C6H14N2 (P21/c): calculated and measured properties

Volume. Calculations give 7.554 Å³/atom with PET-MAD-S 1.6+D3(BJ) (machine-learned potential), 7.538 Å³/atom with r2SCAN+D3(BJ), 7.47 Å³/atom with r2SCAN+rVV10, 7.492 Å³/atom with rVV10, 7.647 Å³/atom with r2SCAN+D3(BJ)-ATM and 7.612 Å³/atom with HSE06+D3. Experiment gives 8.56 Å³/atom (170 K, diffraction) and 8.18 Å³/atom (220 K, diffraction).